Ca2AsBr [R-3m] / DFT (r2SCAN) / volume 28.3 Å^3/atom
Ag3GeS3Cl [P21] / r²SCAN+rVV10 / volume 21.6 Å^3/atom
LiLaBiAs [P4/nmm] / DFT (PBEsol) / volume 24.1 Å^3/atom
LuCsO2 [P63mc] / DFT (r2SCAN) / volume 17.8 Å^3/atom
NaAsP2Se3S3 [R3] / DFT (r2SCAN) / volume 25.0 Å^3/atom
ThNI [P4/nmm] / optB86b-vdW / volume 25.9 Å^3/atom
Y4SiBi2Br [I4/mmm] / DFT (r2SCAN) / volume 29.0 Å^3/atom
TlSr3As3 [Cm] / DFT (r2SCAN) / volume 30.2 Å^3/atom
Sn4CdCs2 [Imm2] / r²SCAN+rVV10 / volume 46.7 Å^3/atom
GaPN2 [P21] / hybrid DFT (HSE06) / volume 13.3 Å^3/atom
Ag3ICl4 [C2/m] / r²SCAN+D4 / volume 24.0 Å^3/atom
delafossite AgLuO2 / hybrid DFT (HSE06) / volume 15.8 Å^3/atom
Cs2CaSnF6 [Fm-3m] / DFT (r2SCAN) / volume 19.8 Å^3/atom
Zn4CuPS3 [R3m] / DFT (r2SCAN) / volume 18.6 Å^3/atom
KNa3H4 [Pm-3m] / rev-vdW-DF2 / volume 16.4 Å^3/atom
Zn2CuCa2P3 [P63/mmc] / r²SCAN+rVV10 / volume 18.5 Å^3/atom [lab value: volume 19.04 Å³/atom (diffraction)]
Ir2RhMg [Imm2] / DFT (r2SCAN) / volume 14.3 Å^3/atom
Pb2LuSbO6 [C2/c] / DFT (r2SCAN) / volume 14.1 Å^3/atom
In2Mg5BaTe [I4/mmm] / r²SCAN+rVV10 / volume 27.6 Å^3/atom
Na2S [P-62m] / DFT (r2SCAN) / volume 20.9 Å^3/atom [lab value: Na2S (Fm-3m): volume 23.39 Å³/atom (diffraction)]
Li2PbGeS4 [I-42m] / DFT (r2SCAN) / volume 20.9 Å^3/atom
ThBaO3 [Pnma] / DFT (r2SCAN) / volume 18.3 Å^3/atom [lab value: ThBaO3 (Pm-3m): volume 17.98 Å³/atom (diffraction)]
Be2Ni3Si4 [I4/mmm] / DFT (r2SCAN) / volume 12.2 Å^3/atom
Tl2PdLi3 [P4/mmm] / DFT (r2SCAN) / volume 17.8 Å^3/atom